{"compound": "SrGaAlO4 (strontium gallium aluminum oxide)", "space_group": "P2_1, no. 4", "method": "r2SCAN meta-GGA", "highest hole effective mass in any crystal direction [mₑ]": 24.67, "splitting between the top two valence bands at the VBM [eV]": 0.08, "minimum interband spacing to the next-higher band over near-edge electron states [eV]": 2.03, "smallest separation ΔE_min to the next band for near-edge hole states [eV]": 0.00, "abs(Ec↑ − Ec↓) [eV]": 0.00, "depth of the highest opposite-spin valence state below the valence band maximum [eV]": 0.00}
{"compound": "Ge5Te4I2", "space_group": "C2, no. 5", "method": "HSE06 hybrid DFT", "calculated band gap Eg [eV]": 0.99}
{"compound": "Lu-Ni-Ga compound Lu3NiGa5", "space_group": "P-62m, no. 189", "method": "r2SCAN meta-GGA", "bulk resistivity at room temperature [uOhm cm]": 27.9}
{"compound": "ThBeGe (thorium beryllium germanide)", "space_group": "P6_3/mmc, no. 194", "method": "r²SCAN+rVV10", "enthalpy of formation [eV per atom]": -0.72}
{"compound": "Rb2Ag2SeS", "space_group": "Amm2", "method": "r²SCAN+rVV10", "pressure derivative of the average refractive index (dn/dP) [10⁻³ per GPa]": 39.41, "max. AOFM for longitudinal acoustic waves [10⁻¹⁵ s³/kg]": 53.57, "maximum Brillouin figure of merit n⁷p²/(ρv) [10⁻⁹ m² s/kg]": 694.6}
{"compound": "mercury gallium selenide", "space_group": "I-42m, no. 121", "method": "HSE06 hybrid DFT", "calculated band gap Eg [eV]": 1.65, "experiment": "HgGa2Se4 (I-4): band gap = 2.08 eV (experimental column of Table 2)"}
{"compound": "BaCuSi2As3", "space_group": "P21/m", "method": "r²SCAN+rVV10", "me* [mₑ]": 0.28}
{"compound": "PtSiS", "space_group": "Pbca, no. 61", "method": "r2SCAN meta-GGA", "V/N [A^3/atom]": 16.6}
{"compound": "copper gallium oxide", "space_group": "Pna2_1, no. 33", "method": "r2SCAN meta-GGA", "highest hole effective mass in any crystal direction [mₑ]": 32.68, "splitting between the top two valence bands at the VBM [eV]": 0.00, "smallest direct gap between the first and second conduction bands near the band edge [eV]": 3.19, "smallest separation ΔE_min to the next band for near-edge hole states [eV]": 0.00}
{"compound": "PdGeS3", "space_group": "C2/m, no. 12", "method": "r²SCAN, of the electrons alone, at long wavelengths", "refractive index anisotropy (Δn)": 0.710, "optical index n": 2.678}
{"compound": "KTiO2 (potassium titanium oxide)", "space_group": "R-3m, no. 166", "method": "DFT (PBEsol)", "V/N [A^3/atom]": 12.0}
{"compound": "LiSbS2", "space_group": "Cc, no. 9", "method": "r²SCAN+rVV10", "net magnetic moment μ [μB/atom]": 0.00}
{"compound": "LiB2C2", "space_group": "P-3m1, no. 164", "method": "r2SCAN meta-GGA", "V/N [A^3/atom]": 8.5}
{"compound": "CaAcN2H", "space_group": "R3m, no. 160", "method": "r²SCAN+rVV10", "net magnetic moment μ [μB/atom]": 0.00}
{"compound": "bismuth tantalate", "space_group": "P-1, no. 2", "method": "r²SCAN, of the electrons alone, at long wavelengths", "optical index n": 2.361, "refractive index anisotropy (Δn)": 0.108}
{"compound": "Rb2GeCl6", "space_group": "Fm-3m", "method": "r²SCAN+rVV10", "net magnetic moment μ [μB/atom]": 0.00}